DFT results

## BaSi2 [P4332]
DFT (r2SCAN) results
E_f: -0.43 eV atom⁻¹
observed: BaSi2 (Pnma): formation enthalpy = -0.484 eV/atom (powder, Knudsen effusion vapour pressures)

## Ta5Nb7 [Cmmm]
DFT (r2SCAN) results
E_f: 0.00 eV atom⁻¹

## Co3Se2S2 [C2/m]
DFT (r2SCAN) results
magnetization M: 0.00 μB/atom

## Ca2LaZn2In2 [R-3m]
DFT (r2SCAN) results
volume per atom: 27.5 A^3/atom

## NbVNiPt [Pmmm]
DFT (r2SCAN) results
reflectivity (450 nm): 55 %
reflectivity (550 nm): 60 %
reflectivity (633 nm): 67 %
reflectivity (650 nm): 67 %

## C4H8Cl3GaO [P21/m]
r2SCAN + spin-orbit coupling results
energy separation of the spin-split valence bands: 0.00 meV
valence-band spin-splitting coefficient α: 0.00 eV Å
CB spin splitting: 0.00 meV
linear spin-splitting coefficient of the conduction band: 0.00 eV Å

## La8Bi4SbTe3 [R-3m], Sb-121 Mossbauer data
r2SCAN+rVV10 results
isomer shift at Sb nuclei (InSb standard): 1.15 mm/s
eQV_zz(Sb): 0.78 mm/s
antimony electric field gradient (Vzz): -1.77 ×10²¹ V/m²
EFG asymmetry (Sb): 0.00

## MgCrNi6 [P4/mmm]
DFT (r2SCAN) results
shortest Cr–Ni bond length: 2.47 angstrom
Ni–Ni nearest-neighbor distance: 2.47 angstrom
shortest Mg–Ni bond length: 2.52 angstrom